First-principles data

When SiP2O6F2 (P-3) is calculated with HLE16, the average electron effective mass is 0.89 m0.
We ran vdW-DF-cx on Ag2HgGeO4 (Aem2, No. 39) (remark: doubtful: it includes the strain energy of another functional's geometry) and found that its E_form is -0.74 eV per atom.
When C6H4ClNO2 (P-1) is measured, a = 3.741, b = 5.761, c = 14.737 Å (single crystal, 90 K, single-crystal X-ray diffraction, on the paper's own axes). We ran HSE06+D3 on C6H4ClNO2 (P-1, No. 2) (pressure: 1.5 GPa) and found that its unit-cell parameter a is 3.640 Å, its b is 5.624 Å, its unit-cell parameter c is 14.33 Å, its volumetric mass density is 1.830 g cm⁻³ and its average distance from each atom to its closest neighbor is 1.194 Å.
When Bi2Pb2O7 (Fd-3m, No. 227) is calculated with DFT (r2SCAN), the cell volume per atom is 14.8 A^3/atom.
When Fr5BrClI3 (P1, No. 1) (P1 configuration, 40% heteroatomic pairs) is calculated with DFT (r2SCAN) (remark: doubtful), the harmonic mean of the directional hole effective masses is 2.119 m0.
We ran MACE-MPA-0+D3(BJ) (machine-learned potential) on C2N2Te (Cmce) (remark: doubtful: it relaxed to a cell whose proportions differ from the given one's by over 8%) and found that its cell volume per atom is 24.6 A^3/atom.
We ran mBEEF on CrPt (P4/mmm) (-3% uniaxial strain along [001]) and found that its cell volume per atom is 13.7 A^3/atom.
We ran HSE12s on V4ZnC2As (P-6m2, No. 187) (-1.5% axial strain in the [11-20] direction) and found that its cell volume per atom is 11.5 A^3/atom.
When LaBi2O4Cl (P4/mmm, No. 123) ((001)-plane biaxial strain: -0.5%) is calculated with DFT (r2SCAN), the onset energy of strong light absorption (abs. coeff. 10/μm) is 3.899 eV, the reflectance R at λ = 589 nm is 17.75 %, the refractive index at 589 nm is 2.456, the Im(ñ) at 589 nm is 0.015, the refractive index at 193 nm is 2.582 and the Im(ñ) at 193 nm is 1.734.
We ran DFT (r2SCAN) on Sm2O2Se (P-3m1) and found that its net magnetic moment μ is 2.00 μB per atom.
When SrPbGeSe4 (Ama2, No. 40) is calculated with DFT (r2SCAN), the onset energy of strong light absorption (abs. coeff. 10/μm) is 2.407 eV, the reflectance R at λ = 589 nm is 29.84 %, the refractive index at 589 nm is 3.404, the Im(ñ) at 589 nm is 0.103, the refractive index at 193 nm is 1.803 and the Im(ñ) at 193 nm is 2.004.
When Co2Pt2PdMn2Ni (C2/m, No. 12) is calculated with DFT-PBEsol, the E_form is -0.09 eV per atom.
When RbTlSc2S4 (P-6m2, No. 187) is calculated with SevenNet-0 (machine-learned potential), the cell volume per atom is 24.2 A^3/atom.
We ran DFT-PBEsol on IrAg (Pm-3m, No. 221) (remark: doubtful: the cell is unstable against strain in DFT) and found that its elastic stiffness constant C11 is 183.1 GPa, its elastic stiffness constant C12 is 246.4 GPa and its elastic stiffness constant C44 is 141.4 GPa.
When AlInBi4Se8 (P2/m, No. 10) (+2% strain along [100], no Poisson relaxation) is calculated with r2SCAN-L, the electronic density of states near the Fermi level (within about 0.4 eV) is 0.380 states/eV per atom.
We ran PET-OMat-S (machine-learned potential) on MnFeIr2Co2Ga2 (P-4m2, No. 115) and found that its E_form is -0.27 eV per atom.
We ran LDA+SOC on He (Im-3m, No. 229) (pressure: 2 GPa) and found that its average electron effective mass is 0.98 m0.
When Sc2Pd3Ag (P4mm) (-1% biaxial strain in the (001) plane) is calculated with DFT-PBEsol, the calculated energy band gap is 0.00 eV.
When VPt2Se3Te3 (Cm) is calculated with hybrid DFT (HSE06), the net magnetic moment μ is 0.21 μB per atom.
When AgScInAl (Pmmm, No. 47) is calculated with DFT (LDA), the calculated energy band gap is 0.00 eV.
When HfPdAgAl (P-42m, No. 111) is calculated with hybrid DFT (HSE06) (remark: doubtful: it includes the strain energy of another functional's geometry), the E_form is -0.53 eV per atom.
When TiCo4Ni3 (I4/mmm) (at 9 GPa) is calculated with PBEsol+DMFT, the highest long-lived on-site d-electron moment in the paramagnetic (PM) phase is 0.672 μB, the max. instantaneous d moment is 1.612 μB and the mass enhancement factor is 2.094.
We ran hybrid DFT (HSE06) on MnIr2Al (P4/mmm, No. 123) and found that its cell volume per atom is 13.8 A^3/atom.
We ran hybrid DFT (HSE06) on TlGaF6 (R-3) (remark: doubtful) and found that its harmonic mean of the directional hole effective masses is 2.067 m0.